Simulation summary

tetragonal LaC2 [I4/mmm]; GGA-PBEsol; density of states within about 0.2 eV of the Fermi level 0.335 states/eV per atom; mean Fermi velocity 7.360 10⁵ m/s
Co₂ZrSi₂ [No. 139], (001)-plane biaxial strain: +2%, cell clamped out of plane; GGA-PBE; density of states within about 0.2 eV of the Fermi level 0.624 states/eV per atom; energy relative to the unstrained cell 13.29 meV/atom; mean in-plane stress, positive in tension 7.600 GPa
ScGe₂SbTe₅ [No. 156], ε_biax = +1.5% in the (0001) plane; rev-vdW-DF2; hole mass (harmonic mean over directions) 0.127 m_e; energy relative to the unstrained cell 3.129 meV/atom; mean in-plane stress, positive in tension 1.152 GPa
W₅Mo₂ [No. 69], ε_biax = -3% in the (001) plane; PET-OMat-S (machine-learned potential); volume 15.5 Å³ per atom
ordered Sn₀.₇₅Si₀.₂₅O₂ [No. 148]; SevenNet-0 (machine-learned potential); lowest optical phonon at the zone centre (negative if imaginary) 74.79 cm⁻¹
W4Se5Te3 [P3m1], -0.5% uniaxial strain along [1-100]; RPBE; hole mass (harmonic mean over directions) 0.980 m_e
AgY [Pm-3m]; r²SCAN; density 6.845 g/cm³; mean distance to the nearest neighbour 3.142 Å; lattice constant a 3.628 Å; mean distance from the Ag site to its 8 nearest neighbours 3.142 Å; vs observed: a = 3.61 Å (diffraction)
TiAl2N3 [Cmcm]; r²SCAN; density of states within about 0.4 eV of the Fermi level 0.211 states/eV per atom